Calculated properties

MoO3 (molybdenum trioxide) in Pbcn was studied in PBEsol, where its calculated smallest direct gap equals 1.35 eV. As measured, MoO3 (orthorhombic alpha-MoO3, Pnma) has a smallest direct gap of 3.2 eV (nanostructure, diffuse reflectance spectroscopy). Within r2SCAN+rVV10, La2O2Te (lanthanum oxytelluride) in I4/mmm is found to have a mean atomic volume of 22.1 A^3/atom. In the lab, La2O2Te (I4/mmm) shows a volume of 22.26 Å³/atom (diffraction). intermetallic Ho4NiGa12 in Im-3m was studied in r2SCAN, from the optical spectrum, where its free-carrier plasma energy equals 3.50 eV. Within r2SCAN+U, MgNiGe2O6 in C2/c is found to have a maximum atomic magnetic moment μ_max of 1.71 μB, a magnetization of 0.00 T and an E(lowest non-FM order) − E(FM) of -2 meV per magnetic atom. Li2Ti7Nb6O30 (lithium titanium niobium oxide) in P3 was studied in Meep, on r2SCAN with the gap of HSE06, where its efficiency η of a metalens zone (λ = 532 nm) equals 49.1 %. ordered CuInTe1.5S0.5 in C2 was studied in r2SCAN+rVV10, where its lattice thermal conductivity along the most conductive direction at 300 K (BTE, r2SCAN) equals 5.82 W m⁻¹ K⁻¹. The (301) surface of CuCdAlTe3 in C222 was studied in r²SCAN, where its surface energy equals 0.36 J/m². Tl2TiF6 in P-3m1 was studied in r²SCAN, where its ΔH_f equals -3.00 eV per atom.